Simulation summary

crystal  symmetry  observed  functional  equilibrium volume at 300 K (r2SCAN + phonons) [Å3/atom]
Co7Ni2  Cmcm  -  r2SCAN, at 300 K with vibrations  10.74
InLa2Te  Cmcm  -  r2SCAN+rVV10, at 300 K with vibrations  33.67
NTiZr  I41md  -  r2SCAN, at 300 K with vibrations  14.75
Ga2O5Si  Pnnm  -  r2SCAN, at 300 K with vibrations  11.78
Ni4P2Ti  P42/mnm  -  r2SCAN, at 300 K with vibrations  11.67
CaCu2Si  P21/c  -  r2SCAN, at 300 K with vibrations  16.83
magnesium tetraboride  Pnma  volume 9.04 Å³/atom (diffraction)  r2SCAN+rVV10, at 300 K with vibrations  8.99
Cs4V2O7  C2/m  -  r2SCAN+rVV10, at 300 K with vibrations  21.73
CGaSc3  Pm-3m  -  r2SCAN, at 300 K with vibrations  17.99
Al2B2Co3  Cmmm  -  r2SCAN, at 300 K with vibrations  9.78
CaScPd2  P4/mmm  -  r2SCAN, at 300 K with vibrations  20.03
YNi5Ge3  Pnma  -  r2SCAN, at 300 K with vibrations  13.84
G-phase Al16Ni7Ti6  -  -  r2SCAN, at 300 K with vibrations  14.09
kesterite Ag2ZnGeS4  I-4  -  r2SCAN, at 300 K with vibrations  21.66
B4Cr3  Immm  volume 8.20 Å³/atom (diffraction)  r2SCAN, at 300 K with vibrations  8.30
BiSc3Te2  R-3m  -  r2SCAN, at 300 K with vibrations  26.57